First-principles data

[r2SCAN+rVV10] VFeF₆ [R-3]: largest on-site spin moment = 4.096 μ_B
[PBEsol+DMFT] TiZrSb [I4mm]: largest long-lived d-shell local moment in the paramagnetic state = 0.231 μ_B, instantaneous d-shell moment (maximum over sites) = 1.666 μ_B, quasi-particle mass in units of the bare band mass = 1.139
[optB86b-vdW] PtAgCu₂ [P4mm]: mean atomic volume = 13.9 A^3/atom
[PBEsol+DMFT] LaNi₂Ga [R-3m]: largest long-lived d-shell local moment in the paramagnetic state = 0.064 μ_B, instantaneous d-shell moment (maximum over sites) = 1.000 μ_B, quasi-particle mass in units of the bare band mass = 1.208
[r2SCAN+SOC] Hf2Nb2CN [Cmmm]: mean atomic volume = 14.8 A^3/atom
[PET-OMat-S (machine-learned potential)] Ba₂Sr₂InGa₃Al₄ [I4mm]: mean atomic volume = 28.1 A^3/atom
[PET-MAD-S 1.6 (machine-learned potential)] BaMgAsF [P4/nmm]: E_f = -2.35 eV/atom
[hybrid DFT (HSE06)] SrCaMgAsSb [Cmc2₁]: calculated lowest direct bandgap = 1.732 eV
[optPBE-vdW] Sc₂In₂Y₃N₇ [R3m]: hole effective mass mh* harmonically averaged over directions = 0.610 mₑ
[B3LYP+SOC] LaBS₃ [C2/m]: calculated band-gap energy = 3.34 eV; vs observed: LaBS3 (Pna21): band gap = 2.9 eV (powder, diffuse reflectance)
[MACE-MPA-0 (machine-learned potential)] InAu₂Bi [Pm], under 4 GPa pressure (remark: doubtful: it relaxed to a cell whose proportions differ from the given one's by over 8%; without LO-TO splitting): highest optical phonon frequency at Γ = 125 cm⁻¹
[hybrid DFT (HSE06)] Sc₃CoAl₃Ga₂ [P-62m]: mean atomic volume = 17.0 A^3/atom
[DFT (r2SCAN)] CsK₂In₂I₅ [C2/m]: longitudinal sound velocity vl (polycrystalline) = 2.272 km/s, transverse elastic wave velocity in the polycrystal = 1.195 km/s, Debye temperature from elastic wave velocities = 110.6 K
[MACE-MPA-0 (machine-learned potential)] Ba₂ScO₃ [Immm], -0.75% strain applied along the [001] axis: strain energy = 0.332 meV atom⁻¹, axial stress under uniaxial loading (tensile positive) = -0.732 GPa
[PET-MAD-S 1.6 (machine-learned potential)] IrAsTe [P213]: mean atomic volume = 20.0 A^3/atom
[DFT (PBEsol)] Cd₃BeS₃Te [R3m]: mean atomic volume = 23.7 A^3/atom